{"formula": "RbAg3Te2", "sg": "P-3m1", "case": "+1.6% biaxial strain in the (0001) plane", "xc": "r²SCAN", "calculated smallest direct gap [eV]": 2.326}
{"formula": "M-type LuTaO4", "sg": "C2/c", "xc": "HSE", "calculated smallest direct gap [eV]": 5.785}
{"formula": "CuPt-type In0.5Al0.5P", "case": "at p = 1 GPa", "xc": "GGA-PBEsol", "calculated smallest direct gap [eV]": 1.599, "lab value": "In0.5Al0.5P (alloy, F-43m): smallest direct gap 2.61 eV (film, 6e+17 carriers per cm³, p-type cladding layer in laser structure, photoreflectance)"}
{"formula": "Hf3SnO8", "sg": "P2", "xc": "GW (G0W0@HSE06)", "calculated smallest direct gap [eV]": 6.273}
{"formula": "ordered Mg0.6Zn0.4O", "sg": "I4/mmm, tetragonal", "xc": "GW (G0W0@PBEsol)", "calculated smallest direct gap [eV]": 5.028}
{"formula": "cristobalite-type BAsO4", "case": "ε_biax = +1.2% in the (110) plane", "xc": "RS-DDH", "calculated smallest direct gap [eV]": 8.676}
{"formula": "AlSb", "sg": "F-43m", "case": "-3.6% biaxial strain in the (001) plane", "xc": "PBEsol+SOC", "calculated smallest direct gap [eV]": 1.278, "lab value": "unstrained AlSb (zincblende, F-43m): smallest direct gap 2.22 eV"}
{"formula": "Mg2CdO3", "sg": "P-3m1, trigonal", "case": "at p = 2 GPa", "xc": "GW (G0W0@r²SCAN)", "calculated smallest direct gap [eV]": 4.257}
{"formula": "MgGeSe3", "sg": "R-3", "xc": "HISS", "calculated smallest direct gap [eV]": 1.134}
{"formula": "InGa3N4", "sg": "P-43m", "xc": "CAM-B3LYP", "calculated smallest direct gap [eV]": 5.043, "lab value": "In0.25Ga0.75N (alloy, wurtzite, P63mc): band gap 2.71 eV (film, spectroscopic ellipsometry)"}
{"formula": "YLu3S8", "sg": "P1, triclinic", "xc": "r²SCAN", "calculated smallest direct gap [eV]": 2.436}
{"formula": "Sn2As2STe4", "sg": "P-3m1, trigonal", "xc": "HSE", "calculated smallest direct gap [eV]": 0.509, "hole mass (harmonic mean over directions) [m_e]": 0.124}
{"formula": "Th3N4", "sg": "R-3m", "xc": "B1WC", "calculated smallest direct gap [eV]": 2.941}
{"formula": "ordered In0.8Al0.2As", "sg": "I-4m2, tetragonal", "xc": "B3PW91", "calculated smallest direct gap [eV]": 0.965}
{"formula": "KI2", "sg": "R-3m, rhombohedral", "xc": "optPBE-vdW", "calculated smallest direct gap [eV]": 1.308}
{"formula": "Cd3Zn2Se2Te3", "sg": "R3m", "case": "-1.5% biaxial strain in the (0001) plane", "xc": "HSE", "calculated smallest direct gap [eV]": 1.155, "energy relative to the unstrained cell [meV/atom]": 3.804, "mean in-plane stress, positive in tension [GPa]": -1.366}
{"formula": "NaTlS2", "sg": "P-6m2, hexagonal", "case": "lattice fixed to that of NaTlSe2", "xc": "HSE", "calculated smallest direct gap [eV]": 1.261}
{"formula": "Cs2PtCl2Br2", "sg": "Pmm2, orthorhombic", "case": "ε_biax = -3% in the (001) plane", "xc": "TPSS", "calculated smallest direct gap [eV]": 1.980}
{"formula": "SrPtO3", "sg": "Imma, orthorhombic", "xc": "GW (G0W0@r²SCAN)", "calculated smallest direct gap [eV]": 1.034}
{"formula": "KLiCdSe2", "sg": "P3m1, trigonal", "case": "lattice fixed to that of KLiCdS2", "xc": "TM", "calculated smallest direct gap [eV]": 1.680}
{"formula": "ordered W0.5Mo0.5O3", "sg": "R3m, rhombohedral", "xc": "HSE", "calculated smallest direct gap [eV]": 3.487}
{"formula": "SbS2", "sg": "C2/m, monoclinic", "case": "ε_biax = -0.5% in the (001) plane", "xc": "HSE06+D3(BJ)", "calculated smallest direct gap [eV]": 1.042, "energy relative to the unstrained cell [meV/atom]": 0.374, "mean in-plane stress, positive in tension [GPa]": -0.559}
{"formula": "zinc blende BeSe", "sg": "F-43m, cubic", "case": "ε_biax = -1.2% in the (111) plane", "xc": "r²SCAN", "calculated smallest direct gap [eV]": 5.041, "lab value": "unstrained BeSe (zincblende, F-43m): smallest direct gap 5.5 eV (direct gap at zone centre)"}
{"formula": "P2OS2", "sg": "Cmc21, orthorhombic", "case": "lattice fixed to that of As2OS2", "xc": "HISS", "calculated smallest direct gap [eV]": 1.731}